Measurements on unstrained Re (P63/mmc) find a volume of 14.71 Å³/atom (diffraction). With EAM (force field), we obtain for hcp rhenium (ε_biax = -3% in the (10-10) plane) a volume of 14.2 Å³ per atom.
As measured, unstrained Na2Te (Fm-3m) has a volume of 32.60 Å³/atom (diffraction). Calculations on cubic sodium telluride [Fm-3m] (ε_biax = -0.8% in the (001) plane) with GGA-PBEsol yield a volume of 31.3 Å³ per atom.
Experimentally, NbN (P-6m2) has a = 2.95 Å (WC type, Nb-rich limit of homogeneity range). Experimentally, NbN (hexagonal) has a density of 8.4 g/cm³. Calculations on WC-type NbN [P-6m2] with r²SCAN yield a density of 8.173 g/cm³, a mean distance to the nearest neighbour of 2.231 Å, a lattice constant a of 2.953 Å, a lattice constant c of 2.876 Å and a mean distance from Nb to its 6 nearest neighbours of 2.231 Å.
Calculations on orthorhombic Sr2PdS3 [Immm] with r²SCAN yield an energy of formation of -1.70 eV per atom.
With r²SCAN, we obtain for CaC2-type yttrium dicarbide a density of states within about 0.2 eV of the Fermi level of 0.249 states/eV per atom, a mean Fermi velocity of 9.603 10⁵ m/s, a Drude plasma energy (mean over directions) of 6.955 eV, a Drude plasma energy (in the basal plane) of 6.413 eV, a Drude plasma energy (along c) of 7.928 eV and a resistivity times mean free path, ρλ (mean over directions) of 10.66 10⁻¹⁶ Ω m².
Measurements on unstrained InP (F-43m) find a band gap of 1.34 eV (298 K). With HSE06@PBE, we obtain for zincblende indium(III) phosphide (ε_biax = +0.75% in the (001) plane) a computed smallest direct gap of 1.238 eV.
With r²SCAN, we obtain for rhombohedral Y2Si [R-3m] a density of states within about 0.2 eV of the Fermi level of 0.880 states/eV per atom, a mean Fermi velocity of 2.749 10⁵ m/s, a Drude plasma energy (mean over directions) of 2.684 eV, a Drude plasma energy (in the basal plane) of 2.583 eV, a Drude plasma energy (along c) of 2.874 eV and a resistivity times mean free path, ρλ (mean over directions) of 25.24 10⁻¹⁶ Ω m².
Calculations on quartz (silicon dioxide) [P3_121] (ε_biax = +1% in the (0001) plane) with WC yield an energy relative to the unstrained cell of 0.524 meV/atom and a mean in-plane stress, positive in tension of 0.811 GPa.
Calculations on tetragonal ordered Ge0.5Si0.5C [P-4m2] (ε_biax = -1% in the (100) plane) with GGA-PBE yield a computed band gap of 1.46 eV.
Experiment gives unstrained CaS (NaCl type, Fm-3m) a band gap of 4.43 eV (single crystal, 2 K, indirect, X conduction band to Γ valence band). With WC, we obtain for rocksalt calcium sulphide [Fm-3m] (+2% strain along [001], no Poisson relaxation) a computed band gap of 2.20 eV.
With PET-OMAD-S (machine-learned potential), we obtain for chalcopyrite cadmium silicon arsenide a shear modulus (Hill average) of 31.24 GPa, a Young's modulus (Hill average) of 80.81 GPa, an elastic constant C11 of 96.31 GPa, an elastic constant C12 of 51.98 GPa, an elastic constant C13 of 51.06 GPa and an elastic constant C33 of 86.48 GPa.
With GGA-PBEsol, we obtain for WMoN2 [Pmm2] a bulk modulus of 387 GPa.